crystal, symmetry, case, observed, method, theoretical E_gap [eV]
gallium(II) telluride, -, "sheet, bilayer, 180° twist, Te above a hollow site", -, PBE0@PBE, 2.0
Pb3CdSe2S2, R-3m, (4+4) SL, -, GGA-PBEsol, 0.4
HfSnO4, P2_1/c, -, -, GGA-PBEsol, 2.6
face-centered cubic platinum, -, -, "band gap 0 eV (a metal, no gap)", DFT-LDA, 0.0
ZrS2, -, "sheet, two layers, turned 180°, S over a deeper S", -, PBE+D3(BJ), 1.0
Ge2Sb2S5, -, sheet, -, GLLB-SC, 1.1
wurtzite AlN, P63mc, -, "band gap 6.2 eV (2H, 300 K)", PBE0@PBE, 6.2
CoPtSi2, P4mm, -, -, GGA-PBE, 0.0
HfZrTi2N2, Pm, (1+1) SL, -, vdW-DF-cx, 0.0
magnesium silicon nitride, P3m1, -, "MgSiN2 (wurtzite-type superstructure, orthorhombic, Pna21): band gap 5.6 eV (powder, X-ray absorption and emission spectroscopy)", GW (G0W0@PBE), 3.2
EuIn2Ge2, P4mm, -, -, GGA-PBEsol, 0.0
platinum(IV) oxide, -, "sheet, 2L, θ = 0°, O aligned over a deeper O atom", -, HSE06@PBE, 3.0
AlGaP2O8, C2, (2+2) SL, -, HSE06@PBE, 7.0
NbSTe, R3m, -, -, r2SCAN+rVV10, 0.0
cadmium(II) fluoride, -, sheet, -, HSEsol, 5.8
molybdenum disulphide, -, "sheet, 2L, θ = 180°, S atop Mo", -, WC, 1.2
lanthanum lutetium oxide, P3m1, -, "LaLuO3 (Pnma): optical gap 5.6 eV (at an unstated temperature, on a single crystal)", GGA-PBEsol, 4.0
fluorite-type SrCl2, Fm-3m, -, band gap 7.5 eV, DFT-LDA, 4.8
CdHgS2, Pca2_1, (2+2) SL, -, r²SCAN, 0.7
Mg2LiAu, Fm-3m, (1+1) SL, -, WC, 0.0
In3AlAs2P2, Amm2, 1 + 1 superlattice, -, PBE+D3(BJ), 0.4
cadmium(II) bromide, -, "sheet, 2L, θ = 0°, Br aligned over a deeper Br atom", -, HSEsol, 4.2
InGaS2, -, "sheet, two monolayers stacked with a 180° twist, sulfur above sulfur", -, PBE+D3, 1.5
PtAu, P4/mmm, 1 + 1 superlattice, "Au0.5Pt0.5 (alloy): band gap 0 eV (metallic, no gap)", GGA-PBEsol, 0.0